HSE06 run on ordered W0.875Mo0.125Te2 in Pm, monoclinic finished: volume = 29 Å³ per atom
r2SCAN run on Mg1 O3 Zn2 in P3m1, trigonal finished: volume = 12 Å³ per atom
r2SCAN+rVV10 run on Sb2Te3 in Pnma finished: volume = 35 Å³ per atom [observed: Sb2Te3 (R-3m): volume = 31.24 Å³/atom (diffraction)]
r2SCAN run on Ca4Sc2O5 in P-3m1 finished: volume = 14 Å³ per atom
r2SCAN run on SrSnV2MoO11 in Cc finished: volume = 15 Å³ per atom
r2SCAN+D4 run on Ag1 Li1 Se1 in R-3m, rhombohedral finished: volume = 20 Å³ per atom
r2SCAN run on Ga1 Sb4 Sn3 in Pm-3m, cubic finished: volume = 28 Å³ per atom
r2SCAN run on D019 Ti3Ga in P63/mmc finished: volume = 16 Å³ per atom [observed: volume = 16.54 Å³/atom (diffraction)]
r2SCAN+rVV10 run on As6 Cd5 Si2 in P2_12_12_1, orthorhombic finished: volume = 24 Å³ per atom
HSE06 run on La2 O4 Sr1 in R-3m, rhombohedral finished: volume = 20 Å³ per atom
r2SCAN+rVV10 run on GeSe2 in P42/nmc finished: volume = 26 Å³ per atom
r2SCAN run on Fe3 Ni1 Pb1 Sb12 in R-3, rhombohedral finished: volume = 23 Å³ per atom
r2SCANh run on Ba3 N1 Nb5 O14 in P2, monoclinic finished: volume = 14 Å³ per atom
r2SCAN+U run on Bi1 Cr1 O3 in R3c, rhombohedral finished: volume = 12 Å³ per atom [observed: Bi1 Cr1 O3 (C2/c): volume = 11.78 Å³/atom (7 K, diffraction)]
r2SCAN run on Be1 Co1 P1 in Pnma, orthorhombic finished: volume = 10 Å³ per atom
r2SCAN run on Bi1 Ti3 in Pm-3n, cubic finished: volume = 19 Å³ per atom
r2SCAN run on Al9 La2 Rh3 in Cmcm, orthorhombic finished: volume = 18 Å³ per atom
r2SCAN+rVV10 run on Ag1 Bi8 Cu7 O8 S8 in Pm, monoclinic, NSP calculation finished: volume = 16 Å³ per atom
r2SCAN+rVV10 run on NbS3Cl in P2/m, no spin finished: volume = 23 Å³ per atom
r2SCAN+rVV10 run on LaY3Rh3PtSbTe3 in R3m finished: volume = 24 Å³ per atom
r2SCAN+rVV10 run on Na2 O4 Se1 in Fddd, orthorhombic finished: volume = 13 Å³ per atom [observed: volume = 13.94 Å³/atom (diffraction)]
r2SCAN run on ordered NaTa0.5Nb0.5O2 in P-6m2, hexagonal finished: volume = 11 Å³ per atom
r2SCAN run on Ba2 Cr1 K1 Nb1 O9 Re1 in P6_3/mmc, hexagonal finished: volume = 13 Å³ per atom
r2SCAN run on ZrOsTe in F-43m finished: volume = 21 Å³ per atom